{"compound": "BiNaO6Ti2", "space_group": "P4mm, tetragonal", "system": "under 4 GPa pressure", "method": "SevenNet-0+D3(BJ) (machine-learned potential)", "volume [Å³ per atom]": 11.8}
{"compound": "N5Ti4Zr", "space_group": "Immm, orthorhombic", "system": "under 3 GPa pressure", "method": "GFN1-xTB (tight binding)", "volume [Å³ per atom]": 9.2}
{"compound": "C2GePb3", "space_group": "P3m1, trigonal", "method": "PET-OMat-S (machine-learned potential)", "volume [Å³ per atom]": 23.5}
{"compound": "AlGaIn2O6", "space_group": "R3, rhombohedral", "method": "PBEsol", "volume [Å³ per atom]": 10.9}
{"compound": "AlCu2O4Sc", "space_group": "P-3m1, trigonal", "method": "LDA+U", "volume [Å³ per atom]": 11.0}
{"compound": "Al3AsGa3N5", "space_group": "Cm, monoclinic", "system": "(010) plane strained biaxially by +2%", "method": "PBE", "volume [Å³ per atom]": 13.1}
{"compound": "K2NiF4-type O4Sr2V", "system": "(110) plane strained biaxially by +0.75%", "method": "PBEsol", "volume [Å³ per atom]": 12.9, "experimental value": "unstrained O4Sr2V (I4/mmm): volume = 13.22 Å³/atom (diffraction)"}
{"compound": "AlIn2P3", "space_group": "P3m1, trigonal", "system": "+0.8% uniaxial strain parallel to [0001]", "method": "PBE", "volume [Å³ per atom]": 24.5}